How well do first-principles methods describe CsAsF4 (P21)?

### Volume
| source | value | notes |
|---|---|---|
| DFT (PBE) | 22.83 Å³/atom | calculated |
| DFT (r2SCAN) | 20.89 Å³/atom | calculated |
| PBE0 | 22.18 Å³/atom | calculated |
| experiment | 21.10 Å³/atom | diffraction |